DFT results

RaSr$_3$ (P6$_3$/mmc) / r2SCAN / atomic volume: 61.1 Å3/atom
Na$_4$P$_2$O$_7$ (P2$_1$2$_1$2$_1$) / r2SCAN / atomic volume: 12.9 Å3/atom [observed: volume 13.09 Å³/atom (diffraction)]
CsRbBr$_6$ (I422) / r2SCAN / atomic volume: 39.8 Å3/atom
ThTc$_2$Si$_2$ (I4/mmm) / r2SCAN / atomic volume: 17.8 Å3/atom
Pb(SCN)Cl (Pnma) / r2SCAN / atomic volume: 21.1 Å3/atom [observed: volume 20.74 Å³/atom (293 K, diffraction)]
TaPdAu (Pnma) / r2SCAN / atomic volume: 16.2 Å3/atom
AcAuHg (P-6m2) / PBE / atomic volume: 27.9 Å3/atom
KZn(BH4)3 (R3) / r2SCAN+rVV10 / atomic volume: 10.8 Å3/atom [observed: volume 10.85 Å³/atom (100 K, diffraction)]